How well do first-principles methods describe C3HClS3 (P21/c)?

Volume: calculated: rVV10 17.6 Å³/atom; r²SCAN+D3(BJ) 17.81 Å³/atom; r²SCAN+rVV10 17.61 Å³/atom | experiment: 18.71 Å³/atom (295 K, diffraction)